DFT results

Formula	Symmetry	System	Functional	Computed band gap [eV]	observed
wurtzite HgS	-	-	rev-vdW-DF2	0.00	HgS (hexagonal, P3121): band gap = 2.0 eV (300 K)
SbNbN2Cl2	R3m	two-dimensional crystal, 1L	SCAN	0.00	-
rutile VO2	-	(100) face, slab thickness = 11.5 Å	PBEsol+U	0.00	bulk VO2 (monoclinic M1, P21/c): band gap = 0.7 eV (approximate, insulating phase below 68 C)
Mo3WTe2S6	Pm	-	HSE06@PBE	1.24	-
InAlGa2O6	R3	-	GGA-PBEsol	2.62	-
defect stannite ZnIn2Se4	I-42m	(101) surface, 5.1 Å film	r²SCAN	1.70	ZnIn2Se4 (I-42m): band gap = 1.82 eV (film, 293 K, optical absorption)
NbNO	I4_1md	(110) face, slab thickness = 7.0 Å	GGA-PBEsol	1.78	NbNO (P21/c): optical gap = 2.1 eV (at an unstated temperature, on a film)
CuAu-ordered Ga2AsP	-	-	r²SCAN	1.55	Ga2AsP (alloy, F-43m): band gap = 2.0 eV (300 K)